Computed values

Crystal, Symmetry, expt., Functional, Resistivity at 300 K [μΩ cm]
tetragonal YAu2, I4/mmm, -, r²SCAN, 11.0
hexagonal Ca2PtGe3, P6/mmm, -, PBEsol + SOC, 45.0
monoclinic Ba3Ge2N2, P21/m, -, r²SCAN, 65.0
monoclinic Ba3Zn2Si4, C2/m, -, r²SCAN, 85.0
Nb4CoSi, P4/mcc, -, r²SCAN, 100.0
hexagonal HoCuGe, P63mc, -, r²SCAN, 35.0
tetragonal Zr2Cu, -, -, r²SCAN, 34.0
high-temperature LaIr2Si2, -, -, PBEsol + SOC, 43.0
rhombohedral Hf2PSe2, R-3m, -, PBEsol + SOC, 39.0
CrPd5, P-62m, -, GGA-PBEsol, 61.0
tetragonal La7Ni16, I-42m, -, r²SCAN, 170.0
cubic Dy3Ni6Al2, Im-3m, -, r²SCAN, 70.0
tau-MnAl, P4/mmm, -, GGA-PBEsol, 14.0
LaRhSi2, Cmcm, -, r²SCAN, 38.0
rutile IrO2, -, resistivity 30 μΩ cm (295 K), PBEsol + SOC, 12.0
SrMg2Au, Cmcm, -, PBEsol + SOC, 25.0
orthorhombic Sc4S3, Cmmm, -, r²SCAN, 48.0
tetragonal Nb2Si, I4/mcm, -, r²SCAN, 44.0
TaTe3, Cmcm, -, r²SCAN, 60.0
monoclinic TaW, P21/m, -, r²SCAN, 8.4
orthorhombic LuNiGe2, Cmcm, -, r²SCAN, 26.0
tetragonal NdMg12, I4/mmm, -, r²SCAN, 13.0
cubic MoAl12, Im-3, -, r²SCAN, 23.0
BaSrAl2Ge2, P-3m1, -, r²SCAN, 120.0
rhombohedral Ti2AlC, R-3m, Ti2AlC (P63/mmc): resistivity 22.7 μΩ cm (ceramic), r²SCAN, 14.0
tetragonal Ta3W, P4/mmm, -, PBEsol + SOC, 11.0
orthorhombic BaAl2Si2, Cmcm, -, r²SCAN, 61.0
MgNiGe, Pnma, -, r²SCAN, 18.0
hexagonal GaAl2C, P63/mmc, -, r²SCAN, 19.0
orthorhombic Y6MgAl5, Cmmm, -, r²SCAN, 27.0
SrIrGe3, I4mm, -, PBEsol + SOC, 29.0
orthorhombic ScSi, Pnma, ScSi (Cmcm): resistivity 30 μΩ cm (293 K), r²SCAN, 19.0